{"compound": "Ta2Si", "space_group": "I4/mcm", "system": "+0.8% uniaxial strain along [100]", "method": "HSE06", "density of states within about 0.2 eV of the Fermi energy [states/eV per atom]": 0.381, "strain energy [meV atom⁻¹]": 0.615, "stress along the uniaxial loading direction (positive for tension) [GPa]": 1.831}
{"compound": "InYS2", "space_group": "Cmme", "method": "PET-MAD-S 1.6 (machine-learned potential)", "formation energy from the elements [eV per atom]": -1.41}
{"compound": "monoclinic MgO7Si2Sn", "space_group": "No. 5", "method": "SevenNet-0 (machine-learned potential)", "Hill shear modulus [GPa]": 63.64, "Young's modulus E in the Hill approximation [GPa]": 166.2, "ν_VRH": 0.306, "longitudinal wave speed cL in a polycrystal [km/s]": 7.507, "isotropic aggregate VS [km/s]": 3.972, "Debye characteristic temperature from elastic data [K]": 583.2}
{"compound": "Ir3RuO8", "space_group": "Immm", "system": "+3% uniaxial strain along [100], other dimensions held", "method": "r2SCAN-L", "density of states within about 0.4 eV of the Fermi energy [states/eV per atom]": 0.501}
{"compound": "UIrSi2", "space_group": "Immm", "method": "r2SCAN", "remark": "doubtful", "average volume per atom [Å^3/atom]": 17.9}
{"compound": "cubic copper nitride", "space_group": "No. 221", "method": "PET-OMAD-S+D3(BJ) (machine-learned potential)", "average volume per atom [Å^3/atom]": 13.0, "experimental value": "volume 13.87 Å³/atom (diffraction)"}
{"compound": "tetragonal Ti-Pt-Bi compound Ti3Pt4Bi4", "space_group": "No. 121", "method": "SCAN0", "calculated smallest valence-to-conduction band gap at the same k-point [eV]": 2.288}
{"compound": "orthorhombic mercuric oxide", "system": "-2.4% (010) biaxial strain, out-of-plane dimension fixed", "method": "rev-vdW-DF2", "average electron effective mass [m0]": 0.77}
{"compound": "Co2Ga3", "space_group": "P-3m1", "system": "+2% uniaxial strain along [0001]", "method": "vdW-DF-cx", "density of states within about 0.2 eV of the Fermi energy [states/eV per atom]": 0.838}
{"compound": "orthorhombic Hg2S4TeZn3", "space_group": "No. 44", "system": "ε_biax = +1.6% in the (001) plane", "method": "PET-MAD-S 1.6 (machine-learned potential)", "strain energy [meV atom⁻¹]": 2.321, "mean in-plane normal stress in the tension-positive convention [GPa]": 0.954}
{"compound": "orthorhombic Mg4SSeTe2", "space_group": "No. 39", "method": "r2SCAN", "min. optical phonon freq. at Γ (imag. as negative) [1/cm]": 46.17}
{"compound": "tetragonal NaBaCdAs (sodium barium cadmium arsenide)", "space_group": "No. 129", "method": "PBEsol", "density of states within about 0.2 eV of the Fermi energy [states/eV per atom]": 0.439, "elastic tensor component C11 [GPa]": 37.89, "elastic tensor component C12 [GPa]": 24.35, "elastic tensor component C13 [GPa]": 19.66, "elastic tensor component C33 [GPa]": 34.63, "elastic tensor component C44 [GPa]": 10.48}